First-principles data

InGaAl2Se6 (R3, #146) by mBJ => calculated widest gap near the Fermi level 1.151 eV, calculated gap between filled and empty levels 1.151 eV
GeCrTe3, Sc substituting for Cr in a sheet, 1 in 6 by PBE => calculated widest gap near the Fermi level 0.366 eV, calculated gap between filled and empty levels 0.366 eV
zirconium nitride chloride (R-3m, #166), Br_Cl, 1 in 8 by HSE06@PBE => calculated widest gap near the Fermi level 2.944 eV, calculated gap between filled and empty levels 2.944 eV; vs experimental value: undoped ZrNCl (R-3m): band gap = 3.0 eV
Sn3S2Se4 (P-3m1, #164) by HSEsol => calculated widest gap near the Fermi level 1.104 eV, calculated gap between filled and empty levels 1.104 eV